| formula | symmetry | system | functional | remark | result | experiment |
|---|---|---|---|---|---|---|
| montroydite (HgO) | - | Fe at the Hg position (FeHg), substituted fraction x = 1/16 | r2SCAN+rVV10 | doubtful: the moment doesn't fit the electron count, so bands are partly filled on this k-mesh | theoretical width of the largest electronic gap close to EF 0.962 eV; theoretical energy separation between the highest filled and lowest empty states 0.000 eV | undoped HgO (Pnma): band gap 2.19 eV (powder, photoconductivity) |
| Ba1 O1 | - | slab cut parallel to the (10-10) plane, thickness ≈ 8 Å, Pb substituted for the outermost Ba | HISS+SOC | doubtful: the step to a band edge, which was taken from another method's bands, may not hold here | theoretical band-gap energy 2.60 eV | - |
| Gd1 K1 O3 Pd1 | C2/m, #12 | - | HSEsol | - | magnetic moment per atom 1.17 μB/atom | - |
| C1 F1 Sr1(010) surface | C2/m, #12 | slab thickness = 10.2 Å | LDA | - | surface formation energy 0.90 J m-2 | - |
| In2AlAs3 | C2221 | Si substituting for As (next to 2 Al and 2 In), 1 in 12 | HSE06 | - | theoretical width of the largest electronic gap close to EF 0.986 eV; theoretical energy separation between the highest filled and lowest empty states 0.000 eV | - |
| C2 Ga2 Mo3 V1 | P3m1, #156 | neutral vacant Mo site (Va_Mo) (site 2 of 3), pure-element reservoirs, 32-atom supercell | N12 | doubtful: it includes the strain energy of another functional's geometry | formation enthalpy 1.90 eV | - |
| Sr3Ir2Ga4 | C2/m | (010) surface, 6.7 Å film | vdW-DF | - | theoretical band-gap energy 0.00 eV | - |
| Co2 Fe4 Mn3 Ni1(110) surface | Pmmm, #47 | slab thickness = 4.0 Å | PBEsol | doubtful | surface formation energy 2.87 J m-2 | - |
| Al1 In1 S2(110) surface | C2/m, #12 | slab thickness = 15.2 Å | HSE06 | - | theoretical band-gap energy 0.72 eV | - |
| H5 La2(110) surface | I41/amd, #141 | slab thickness = 3.9 Å | r²SCAN | - | electron work function 1.87 eV | - |
| S3 Te5 W4 | Cm, #8 | - | r2SCAN+rVV10 | - | orientationally averaged effective hole mass (harmonic average) 1.758 mₑ | - |
| Ir2Si | Pnma | - | optB86b-vdW | doubtful: it includes the strain energy of another functional's geometry | E_form -0.44 eV atom⁻¹ | - |
| HgZn2SSe2 | P3m1 | neutral Hg-on-Zn antisite (next to 3 S and 1 Se), 24-atom cell, from the pure elements | vdW-DF3-opt2 | doubtful: it includes the strain energy of another functional's geometry | formation enthalpy 1.04 eV | - |
| stannite Cu2ZnGeS4 | - | Sn at the S position (SnS), substituted fraction x = 1/16 | r²SCAN | - | substitution energy E_sub 2.86 eV | - |
| YAg6Al4 | P-6m2 | In substituting for Ag (11-fold site), 1 in 18 | HSE06 | - | substitution energy E_sub 0.14 eV | - |
| Ba3SiO | Pnma | N substituting for O, 1 in 8 | HSE06 | - | theoretical width of the largest electronic gap close to EF 0.625 eV; theoretical energy separation between the highest filled and lowest empty states 0.000 eV | undoped Ba3SiO (orthorhombic inverse perovskite, Pnma): band gap 0.62 eV (ceramic, 300 K, diffuse reflectance) |
| wurtzite InN | P63mc, #186 | F at the N position (FN), substituted fraction x = 1/18 | PBEsol | doubtful | substitution energy E_sub -1.82 eV | - |
| Li4OsH6 | R-3c | neutral Os vacancy, 44-atom cell | r²SCAN | doubtful: the run may have ended in a false, metastable or unconverged electronic or spin state | maximum atom-resolved spin moment 0.345 Bohr magnetons | - |
| Cu1 Rh1 Ru4 Ti6 | I4/mmm, #139 | - | optB88-vdW | doubtful: it includes the strain energy of another functional's geometry | formation energy referenced to the P4/mmm phases of Ti3Ru2Cu and Ti3Ru2Rh -5.610 meV atom⁻¹ | - |
| F6 Hg1 Mn1 | R-3, #148 | neutral F self-interstitial (F_i), 32 atoms per supercell | TM | doubtful | net spin magnetic moment per cell 11 Bohr magnetons; maximum atom-resolved spin moment 2.683 Bohr magnetons | - |
| Ga1 Ru4 Y5(101) surface | P4/mmm, #123 | slab thickness = 13.3 Å | LDA | doubtful | electronic density of states near the Fermi level (within about 0.2 eV) 0.707 states/eV per atom | - |
| I3 K2 Rb1(100) surface | Immm, #71 | slab thickness = 10.0 Å | LDA | - | ionization potential 5.55 eV | - |
| Pd1 Rh2 Ru1 | P4/mmm, #123 | - | optB88-vdW | - | electronic density of states near the Fermi level (within about 0.2 eV) 1.175 states/eV per atom; mean Fermi speed 4.334 10⁵ m/s | - |
| Al1 As1 Ge1 Sr2 | P-1, #2 | neutral vacant Al site (VAl), 30 atoms per supercell | r²SCAN | - | mean radial shift ⟨Δr⟩ of the defect's first neighbours (negative if inward) -0.665 angstrom; largest host-atom relaxation distance 1.843 angstrom | - |